| Formula | Space group | System | Theory | Remark | Mean electron effective mass [electron masses] | experiment |
|---|---|---|---|---|---|---|
| Al4AsSb3 | P3m1 | - | vdW-DF-cx | - | 0.11 | - |
| CuAu3F8 | C2/m | - | r2SCAN+D3(BJ) | - | 2.62 | - |
| ScInSe2 | P63/mmc | - | r2SCAN meta-GGA | - | 0.39 | - |
| GaAlN2 | P3m1 | at 12 GPa | DFT (PBEsol) | - | 0.26 | - |
| SrCaBeP2 | Cmc21 | - | DFT (PBEsol) | - | 0.40 | - |
| WRe2S2Se4 | Cm | - | r2SCAN+D3(BJ) | doubtful: the gap is so narrow that the bands may be inverted | 0.87 | - |
| Sr2HgO2Br2 | C2/m | - | r2SCAN+D3(BJ) | - | 0.49 | - |
| CaBiS3 | C2/m | - | r2SCAN meta-GGA | - | 0.49 | - |
| GdGaO3 | R-3c | - | HSE06 hybrid DFT | - | 0.47 | - |
| Ag4HF3 | Pm-3m | - | AM05 | - | 0.40 | - |
| Li5PS | P4/mmm | - | DFT (PBEsol) | - | 0.51 | - |
| HgZnSe2 | Pmn21 | - | TASK | - | 0.10 | - |
| MgAlNS | P4/mmm | - | LAK | - | 0.14 | - |
| LiCaP | P63/mmc | - | TPSS | - | 0.52 | - |
| Na2In2TeSe3 | C2 | - | r2SCAN meta-GGA | - | 0.24 | - |
| Cs3PS3 | R3m | - | BLYP | doubtful: it relaxed to a cell whose proportions differ from the given one's by over 8% | 0.86 | - |
| Ga2Hf2O7 | C2/m | - | DFT (PBEsol) | - | 0.41 | - |
| SrAg2Se2 | P-3m1 | - | DFT (PBEsol) | - | 0.07 | - |
| BTeF | R3m | - | r2SCAN+D3(BJ) | - | 0.34 | - |
| Be2Cd3Se5 | R3m | - | DFT (PBEsol) | - | 0.11 | - |
| H4FeO2Br2 | C2/m | - | AM05+U+SOC | doubtful | 1.82 | - |
| CsRb2NaF4 | Imm2 | - | SG4 | - | 0.50 | - |
| BaTiN2 | P4/nmm | - | r2SCAN meta-GGA | doubtful | 0.31 | - |
| BaP2O6 | P-31m | - | r2SCAN+D4 | - | 0.64 | - |
| BiSc3Se6 | Pm | - | r2SCAN+D3(BJ) | - | 0.96 | - |
| Cd3Hg2Zn3S8 | P3m1 | - | EV93 | - | 0.17 | - |
| Zn2Cd3S3Te2 | C2 | - | r2SCAN meta-GGA | - | 0.13 | - |
| NaIrS2 | R3m | - | r2SCAN+D3(BJ)-ATM | - | 0.37 | - |
| AgIn5S8 | P-42m | - | r2SCAN meta-GGA | - | 0.21 | AgIn5S8 (alloy, Fd-3m): electron mass 0.2 m_e (fit to temperature-dependent Hall data) |
| Al6P4AsSb | P3m1 | - | HSE06 hybrid DFT | - | 0.36 | - |
| NaNCO | R3m | at 2.5 GPa | r2SCAN+rVV10 | - | 0.61 | - |
| Li2AgAuZrS4 | I222 | - | r2SCAN meta-GGA | - | 0.40 | - |